Mg2Cd3SSe4 (space group R3m) (-0.75% biaxial strain in the (0001) plane) was studied in HSE, where its calculated lowest direct bandgap equals 2.018 eV. In the lab, BN (hexagonal (layered), P63/mmc) shows a smallest direct gap of 6.42 eV (film, 300 K, photocurrent excitation spectroscopy). boron nitride (BN) (space group Fmm2, #42) was studied in DD-PBE0, where its calculated lowest direct bandgap equals 6.581 eV. Within r²SCAN, MgPb5ZnTe7 (space group R3m) is found to have a calculated lowest direct bandgap of 1.163 eV. BrOSr (space group C2/m, #12) (3 GPa) was studied in HISS, where its calculated lowest direct bandgap equals 5.529 eV. HgMgSb₄Si₂ (space group I4̄, #82) was studied in HSE, where its calculated lowest direct bandgap equals 0.773 eV. Ga2AlB2P5 (space group Cm) (on the lattice of Ga2AlB2As5) was studied in HSE, where its calculated lowest direct bandgap equals 1.655 eV. Cd₅S₂Se₃ (space group R3m, #160) (under biaxial strain of +0.5% in the (0001) plane) was studied in HSE, where its calculated lowest direct bandgap equals 1.536 eV, its E_strained − E_unstrained equals 0.397 meV atom⁻¹ and its mean biaxial stress (tension positive) equals 0.461 GPa. Within DSH+SOC, NaAgHgGeSSe3 (space group P1) is found to have a calculated lowest direct bandgap of 1.607 eV.